crystal	space group	case	theory	remark	result	measured
Sc4ZrCu	P4/mmm	-	r2SCAN	-	resistivity from phonons at 300 K (in the basal plane) 76.60 μΩ cm; resistivity from phonons at 300 K (along c) 171.2 μΩ cm; electron-phonon coupling constant λ 0.700; electrons' mean free path at 300 K 1.935 nm	-
Sr2RhAg	P4/mmm	-	PET-OMAD-S (machine-learned potential)	without LO-TO splitting	top optical phonon 148 cm-1	-
MoCu6Al	P4/mmm	same cell size and shape as MoNi6Al	PBEsol	-	density of states within about 0.2 eV of the Fermi level 0.654 states/eV per atom	-
MgZnO2	R-3m	+1.8% shear strain between [0001] and [11-20]	optB86b-vdW	-	computed smallest direct gap 3.037 eV	MgZnO2 (alloy, P63mc): band gap 4.5 eV (film)
FrTl2NbS4	I-42m	+1.6% strain applied along the [110] axis	PBEsol	-	lowest optical phonon at the zone centre (negative if imaginary) 24.64 cm⁻¹; mean electronic relative permittivity 5.847; long-wavelength refractive index (mean over directions) 2.418	-
Ge2As2S2Te3	R3m	-	r2SCAN+rVV10	doubtful: two programs disagree under rVV10	hole mass (harmonic mean over directions) 0.318 m_e	-
AgCd	P4/mmm	-	r2SCAN+D3(BJ)-ATM	-	resistivity times mean free path, ρλ (in the basal plane) 8.814 10⁻¹⁶ Ω m²; resistivity times mean free path, ρλ (along c) 8.938 10⁻¹⁶ Ω m²	-
LiSn2I5	C2	-	optB88-vdW	without LO-TO splitting	top optical phonon 203 cm-1	-